sX-LDA predicts that BaHBrCl (Pm) (+0.5% biaxial strain in the (001) plane) has a computed minimum direct energy gap of 5.694 eV.

HSE06 hybrid DFT gives orthorhombic Y2S2Se (Immm) (on the lattice of Sc2S2Se) a computed minimum direct energy gap of 2.651 eV.

HSE06 hybrid DFT predicts that hexagonal dilithium peroxide (+0.8% biaxial strain in the (0001) plane) has a computed minimum direct energy gap of 4.287 eV. Experiment gives unstrained LiO (P63/mmc) an optical gap of 3.0 eV (powder, 295 K, UV/Vis diffuse reflectance).

TASK predicts that orthorhombic magnesium gallium tin nitride (MgGa2SnN4) (Pmm2) has a computed minimum direct energy gap of 1.452 eV.

QSGW predicts that cubic ordered Sc0.75Al0.25N (Pm-3m) (at 10 GPa) has a computed minimum direct energy gap of 1.423 eV.

HSE06 hybrid DFT gives ilmenite-type lithium metaarsenate a computed minimum direct energy gap of 6.149 eV.

HSEsol predicts that rhombohedral rubidium silver fluoride (RbAgF2) (R-3m) has a computed minimum direct energy gap of 5.227 eV.

TPSS predicts that rhombohedral potassium yttrium selenide (KYSe2) (R3m) has a computed minimum direct energy gap of 2.887 eV.

r2SCAN meta-GGA predicts that monoclinic Ca6S5Se (C2/m) (-3% uniaxial strain along [100]) has a computed minimum direct energy gap of 3.245 eV.

HSE06 hybrid DFT predicts that tetragonal B2PAs (P-4m2) (at 16 GPa) has a computed minimum direct energy gap of 1.900 eV.

B3LYP predicts that AlB2N3 (Cmc21) (+3% biaxial strain in the (001) plane, other dimensions held) has a computed minimum direct energy gap of 6.187 eV.

HSE06 hybrid DFT gives trigonal cesium lithium zinc phosphide (CsLiZn2P2) (P-3m1) a computed minimum direct energy gap of 1.945 eV.

optB88-vdW gives trigonal magnesium mercury zinc telluride (Mg2Hg3Zn3Te8) (P3m1) (remark: doubtful: the gap is so narrow that the bands may be crossed or inverted) a computed minimum direct energy gap of 0.112 eV.

evGW0@PBEsol predicts that cubic CaPbF6 (calcium hexafluoroplumbate(IV)) (Fm-3m) (at 4 GPa) has a computed minimum direct energy gap of 8.170 eV.

PBE0 gives half-Heusler titanium cobalt antimonide (+2.4% biaxial strain in the (001) plane) a computed minimum direct energy gap of 3.101 eV.

DD-r²SCANH gives tetragonal cesium potassium calcium arsenide (CsKCa2As2) (P4mm) a computed minimum direct energy gap of 2.697 eV.

r2SCAN meta-GGA gives L21 NbFe2Al a computed minimum direct energy gap of 0.606 eV.

r²SCAN+rVV10 gives monoclinic magnesium cadmium zinc oxide (MgCdZnO3) (P2_1/m) a computed minimum direct energy gap of 1.741 eV.

DFT (PBEsol) gives In2AlGaP2Sb2 (Cm) (-0.8% biaxial strain in the (010) plane) a computed minimum direct energy gap of 0.401 eV.

r²SCAN+rVV10+SOC predicts that orthorhombic Cs2HgClBr3 (Immm) (-0.5% biaxial strain in the (100) plane) has a computed minimum direct energy gap of 2.335 eV.

HSE06+D3 predicts that tetragonal H (hydrogen) (I4/mmm) has a computed minimum direct energy gap of 11.17 eV. In the lab, H2 (solid, P63/mmc) shows a band gap of 15.0 eV (solid molecular hydrogen).

r2SCAN meta-GGA predicts that tetragonal ordered Hf0.5Ti0.5O2 (I-4m2) has a computed minimum direct energy gap of 2.916 eV.

HSE06 hybrid DFT predicts that monoclinic strontium indium iodide (SrIn2I4) (C2/m) (at 1 GPa) has a computed minimum direct energy gap of 3.051 eV.

rSCAN gives cubic sodium lithium selenide (NaLiSe) (F-43m) a computed minimum direct energy gap of 3.085 eV.

HSE06 hybrid DFT predicts that monoclinic Ag2SiSe3 (P2_1/c) has a computed minimum direct energy gap of 1.826 eV.

r²SCAN+D4 predicts that trigonal BaSrCa2O2Te2 (P3m1) (+2.4% biaxial strain in the (0001) plane) has a computed minimum direct energy gap of 2.672 eV.

HSE06+D3 predicts that 1T-stannic selenide has a computed minimum direct energy gap of 1.959 eV. Experimentally, it has a smallest direct gap of 1.97 eV (CdI2 type, single crystal, 77 K, allowed direct transitions, optical absorption edge).

HSE06 hybrid DFT predicts that GaGeIO6 (P312) (on the lattice of GaPbIO6) has a computed minimum direct energy gap of 3.408 eV.

evGW@r²SCAN gives cubic GaVO4 (gallium orthovanadate) (Fd-3m) a computed minimum direct energy gap of 6.231 eV.

DD-RSH-CAM predicts that hexagonal cesium sodium sulfide (CsNaS) (P-6m2) has a computed minimum direct energy gap of 3.787 eV.

HSE12s predicts that GaSb (R-3m) (-1% uniaxial strain along [0001]) has a computed minimum direct energy gap of 0.909 eV. As measured, unstrained GaSb (F-43m) has a band gap of 0.67 eV (direct).

N12-SX gives tetragonal TiSiC2 (P-4m2) (+1.6% uniaxial strain along [100]) a computed minimum direct energy gap of 1.839 eV.